BePt₁₇O₃₆ [P3̄m1, no. 164] / optB86b-vdW / atomic volume: 11.6 Å³ per atom
Ti15VO24 [P1] / r2SCAN / atomic volume: 10.3 Å³ per atom
Sc2Co12P7 [P-6] / r2SCAN / atomic volume: 11.3 Å³ per atom
NiIrSi [Pnma, no. 62] / r2SCAN / atomic volume: 12.1 Å³ per atom
YPtGa [Pnma, no. 62] / r2SCAN / atomic volume: 19.4 Å³ per atom
Heusler LiAg₂In [Fm3̄m, no. 225] / r2SCAN / atomic volume: 17.7 Å³ per atom [expt.: volume 17.72 Å³/atom (diffraction)]
CaBiCrO₅ [Pbca, no. 61] / r2SCAN / atomic volume: 14.6 Å³ per atom
Ba₄InSbO₈ [Cmmm, no. 65] / PBEsol / atomic volume: 16.3 Å³ per atom